{"formula": "La2MnSiN4", "sg": "P2221", "xc": "r²SCAN", "cell volume per atom [Å^3/atom]": 14.2}
{"formula": "Ni2MnO4", "sg": "C2/m", "xc": "r2SCAN+U", "cell volume per atom [Å^3/atom]": 9.9}
{"formula": "KInSe2", "sg": "R-3m", "xc": "r²SCAN", "cell volume per atom [Å^3/atom]": 27.4, "observed": "KInSe2 (C2/c): volume 31.17 Å³/atom (diffraction)"}
{"formula": "SrPd2Si2", "sg": "I4/mmm", "xc": "r²SCAN", "cell volume per atom [Å^3/atom]": 18.5}
{"formula": "Nb4Ir3B2", "sg": "Cmmm", "case": "spin polarization neglected", "xc": "GGA-PBE", "cell volume per atom [Å^3/atom]": 13.9}
{"formula": "BaPbF4", "sg": "P4/mmm", "xc": "r2SCAN+rVV10", "cell volume per atom [Å^3/atom]": 18.2}
{"formula": "teepleite (Na2[B(OH)4]Cl)", "xc": "r2SCAN+rVV10", "cell volume per atom [Å^3/atom]": 10.2, "observed": "volume 10.64 Å³/atom (diffraction)"}
{"formula": "Ca2Fe3O8", "sg": "P-1", "xc": "r2SCAN+U", "cell volume per atom [Å^3/atom]": 12.1}
{"formula": "SrZnOS", "sg": "P63mc", "xc": "r²SCAN", "cell volume per atom [Å^3/atom]": 19.2}
{"formula": "Cs4K2Ni2O7", "sg": "P-1", "xc": "r2SCAN+rVV10", "cell volume per atom [Å^3/atom]": 20.3}
{"formula": "Li3In", "sg": "R-3m", "xc": "GGA-PBE", "cell volume per atom [Å^3/atom]": 18.4}
{"formula": "CsAgC2", "sg": "P42/mmc", "xc": "r²SCAN", "cell volume per atom [Å^3/atom]": 30.3}